the strontium calcium titanium oxide SrCaTi2O6 (P4/mmm, No. 123) was studied in r2SCAN, where its formation energy equals -3.4 eV atom⁻¹.

Within LDA, the zirconium tantalum niobium nitride ZrTaNb4N6 (P3m1, No. 156) is found to have a density of states within about 0.4 eV of the Fermi energy of 0.251 states/eV per atom.

Nb2Ti6Si7Ge (Pmmm) (+1.5% shear strain between [100] and [010]) was studied in LDA, where its density of states within about 0.4 eV of the Fermi energy equals 0.614 states/eV per atom.

In the lab, Na2Te (Fm-3m) shows a volume of 32.60 Å³/atom (diffraction). Within MACE-MPA-0+D3(BJ) (machine-learned potential), antifluorite Na2Te is found to have a V/N of 30 A^3/atom.

Within rSCAN, the beryllium gold selenide BeAu4Se6 (R-3m, No. 166) is found to have a density of states within about 0.4 eV of the Fermi energy of 0.325 states/eV per atom.

the magnesium tin oxide MgSn3O4 (P4mm, No. 99) was studied in rVV10, where its V/N equals 18 A^3/atom.

Within HSEsol, a nanosheet of gallium selenide GaSe is found to have an electron affinity (EA) of 3.4 eV.

Within HSE06, the indium gallium aluminum phosphide InGaAl2P4 (R3m, No. 160) (-1% isotropic strain within the (0001) plane) is found to have a calculated minimum direct band gap of 2.307 eV.

Experimentally, unstrained FeTe (NiAs type, P63/mmc) has a = 3.8, c = 5.65 Å. Experimentally, unstrained FeTe (P4/nmm) has a density of 6.8 g/cm³. NiAs-type FeTe (-0.5% axial strain in the [0001] direction) was studied in PBEsol, where its a-axis length equals 4.016 Å, its unit cell dimension c equals 4.951 Å, its theoretical density equals 8.809 g/cm^3, its mean nearest-neighbour (NN) spacing equals 2.552 Å, its minimum first-shell distance around Te equals 2.628 Å and its distance from Te to its farthest first-shell neighbor equals 2.628 Å.

Within PBEsol, the lead tin titanium oxide Pb2SnTiO6 (Pmm2, No. 25) (+6.75% shear deformation between [100] and [001]) is found to have an energy difference ΔE with respect to the unstrained lattice of 8.265 meV atom⁻¹ and a shearing stress of 2.799 GPa.

In the lab, ZrSiO4 (zircon, I41/amd) shows a formation enthalpy of -2033.4 kJ/mol, or -3.5125 eV/atom (298 K). ZrSiO4 (Cmmm, No. 65) was studied in PW91, where its formation energy equals -2.9 eV atom⁻¹.

Within PBEsol, ZrNb3Si4 (Pmm2) is found to have a V/N of 16 A^3/atom.

PdPt2NiSi4 (Pm) was studied in r2SCAN, where its V/N equals 14 A^3/atom.

Within SevenNet-l3i5 (machine-learned potential), wurtzite CuCl (P63mc) (-0.5% biaxial strain in the (0001) plane) is found to have an energy difference ΔE with respect to the unstrained lattice of 0.194 meV atom⁻¹ and a mean in-plane stress σ∥ (positive = tensile) of -0.312 GPa.

Within r2SCAN, the Au-Cu-Sn compound Au3CuSn2 (Immm, No. 71) is found to have a theoretical density of 12.78 g/cm^3, a mean nearest-neighbour (NN) spacing of 2.751 Å, an a-axis length of 4.025 Å, a b-axis length of 4.289 Å, a unit cell dimension c of 13.43 Å and an Au-site bond distance averaged over the first neighbor shell of 2.873 Å.

Within PBE, W3MoO12 (Pmm2) (-1.2% uniaxial strain along [010]) is found to have an a-axis length of 5.379 Å, a b-axis length of 10.57 Å, a unit cell dimension c of 4.034 Å, a theoretical density of 6.076 g/cm^3, a mean nearest-neighbour (NN) spacing of 1.828 Å and a minimum first-shell distance around O of 1.715 Å.